Simulation summary

Compound, Symmetry, System, expt., Method, Remark, Result
InAl₂P₂As, P3m1, -, -, PBEsol, -, mean electron effective mass 0.34 electron masses
Y2ScInN4, R-3m, -, -, HSE06, -, calculated band gap 1.82 eV
calcium zinc phosphide CaZn₂P₂, P-3m1, -, -, r2SCAN, -, mean electron effective mass 0.33 electron masses
InB₃N₄, P-43m, ε_biax = +1.5% in the (001) plane, -, GFN1-xTB (tight binding), -, volume 8.3 Å³ per atom
calcium subnitride (Ca₂N), R-3m, "+1.5% biaxial strain in (0001), no Poisson relaxation", -, PBEsol, -, "resistivity times mean free path, ρλ (in the basal plane) 22.24 10⁻¹⁶ Ω m²; resistivity times mean free path, ρλ (along c) 258.8 10⁻¹⁶ Ω m²; energy relative to the unstrained cell 4.294 meV/atom; mean in-plane stress, positive in tension 1.918 GPa"
A15 trichromium silicide, -, -, -, PBEsol, -, bulk modulus 269 GPa
lithium metatantalate (LiTaO₃), P6₃22, -, LiTaO3 (R3c): volume 10.56 Å³/atom (diffraction), PBEsol, -, volume 9.8 Å³ per atom
intermetallic IrHg₂, P4/mmm, -, -, LDA, -, formation energy 0.15 eV per atom
VCl2, Fm-3m, -, -, LDA, -, net magnetic moment 1.00 μB per atom
antifluorite disodium selenide, -, 1 GPa, -, PBEsol, doubtful, hole mass (harmonic mean over directions) 0.727 m_e
wurtzite AlN, P63mc, -, volume 10.43 Å³/atom (diffraction), PBE, -, volume 10.6 Å³ per atom
wurtzite beryllium monosulfide, P6₃mc, -, -, r2SCAN, -, volume 14.5 Å³ per atom
ordered Sc₀.₅Al₀.₅N, R-3m, ε_biax = -1.6% in the (0001) plane, -, PBEsol, -, mean electron effective mass 0.34 electron masses
δ-hafnium(III) nitride, -, "ε = +3% along [001], all other strain components zero", "HfN (Fm-3m): plasma energy 7.3 eV (film, 295 K, Drude-Lorentz fit to published optical spectra), plasma energy 8.01 eV (film, 295 K, Drude-Lorentz fit to published optical spectra)", optB86b-vdW, -, "density of states within about 0.2 eV of the Fermi level 0.318 states/eV per atom; mean Fermi velocity 10.37 10⁵ m/s; Drude plasma energy (mean over directions) 9.011 eV; Drude plasma energy (in the basal plane) 9.122 eV; Drude plasma energy (along c) 8.786 eV; resistivity times mean free path, ρλ (mean over directions) 6.701 10⁻¹⁶ Ω m²"
CoTe, P63/mmc, -, -, r2SCAN, -, volume 17.2 Å³ per atom
antifluorite dilithium selenide, -, 6 GPa, Li2Se (Fm-3m) at ambient pressure: volume 18.05 Å³/atom (diffraction), r²SCAN+D4, -, volume 15.4 Å³ per atom
Heusler MgNi₂In, -, -, -, r2SCAN, -, calculated band gap 0.00 eV
CoRuAl2, P4/mmm, 2 + 2 superlattice, -, PBEsol, -, resistivity from phonons at 300 K (in the basal plane) 9.253 μΩ cm; resistivity from phonons at 300 K (along c) 12.33 μΩ cm; electron-phonon coupling constant λ 0.253; electrons' mean free path at 300 K 12.42 nm
intermetallic HfAl₂, P6/mmm, -, -, PET-MAD-S 1.6 (machine-learned potential), -, volume 17.4 Å³ per atom
scandium copper sulfide ScCuS₂, P3m1, uniaxial strain ∥ [0001]: -0.8%, -, PBEsol, -, lowest optical phonon at the zone centre (negative if imaginary) 109.5 cm⁻¹; mean lattice thermal conductivity at 300 K 5.450 W/(m K); lattice thermal conductivity across the c axis at 300 K 6.045 W/(m K); lattice thermal conductivity along the c axis at 300 K 4.260 W/(m K); mean lattice thermal conductivity at 300 K with a single isotope of each element 5.476 W/(m K)
indium aluminum arsenide InAl₂As₃, P3m1, fixed GaAl₂As₃ cell, -, GW (G₀W₀@PBE), -, calculated band gap 1.46 eV
Si₃HfCN₃, P4mm, -, -, PBEsol, without LO-TO splitting, highest zone-center phonon frequency 860 cm⁻¹
ScInN2, R-3m, -, -, r2SCAN, -, hole mass (harmonic mean over directions) 0.423 m_e
rubidium palladium carbide Rb₂PdC₂, P-3m1, -, volume 26.30 Å³/atom (diffraction), PBE, -, volume 27.3 Å³ per atom
matlockite-type BaFCl, P4/nmm, 3 GPa, "BaFCl (P4/nmm) at ambient pressure: C11 71.9 GPa (sound velocities), C12 28.2 GPa (sound velocities), C13 31.9 GPa (sound velocities), C33 65.6 GPa (sound velocities)", PET-OMAD-S (machine-learned potential), -, shear modulus (Hill average) 22.08 GPa; Young's modulus (Hill average) 59.02 GPa; elastic constant C11 89.09 GPa; elastic constant C12 40.83 GPa; elastic constant C13 49.69 GPa; elastic constant C33 83.72 GPa
L12 ScPt₃, -, -, a = 3.954 Å (Cu3Au type), PBEsol, -, density 16.96 g/cm³; mean distance to the nearest neighbour 2.794 Å; lattice constant a 3.951 Å; mean distance from the Pt site to its 12 nearest neighbours 2.794 Å
β-lithium aluminide, Fd-3m, "ε = +3% along [111], all other strain components zero", unstrained LiAl (Fd-3m): resistivity 27 μΩ cm (295 K), r2SCAN, -, resistivity at 300 K 33.0 μΩ cm
yttrium hypocarbide (Y₂C), R-3m, 1.5 GPa, "Y2C (anti-CdCl2 type, R-3m) at ambient pressure: a = 3.617, c = 17.96 Å", PBEsol, -, lattice constant a 3.541 Å; lattice constant c 18.06 Å; density 4.822 g/cm³; mean distance to the nearest neighbour 2.442 Å; shortest distance from C to its first shell of neighbours 2.442 Å; longest distance from C to its first shell of neighbours 2.442 Å
scandium indium nitride Sc₂InN₃, I4/mmm, "ε = +2.4% along [001], all other strain components zero", -, PBE, -, calculated band gap 0.54 eV
ordered Mg₀.₅Hg₀.₅O, P-4m2, -, -, PBEsol, -, volume 14.5 Å³ per atom
alpha-elemental tin, -, "+1% biaxial strain in (001), no Poisson relaxation", -, GFN1-xTB (tight binding), -, "energy relative to the unstrained cell 2.698 meV/atom; mean in-plane stress, positive in tension 1.204 GPa"
indium monoantimonide (InSb), -, 2 GPa, "InSb (zinc blende, F-43m) at ambient pressure: highest zone-centre phonon 180 cm⁻¹ (Raman spectroscopy)", PBEsol, without LO-TO splitting, highest zone-center phonon frequency 183 cm⁻¹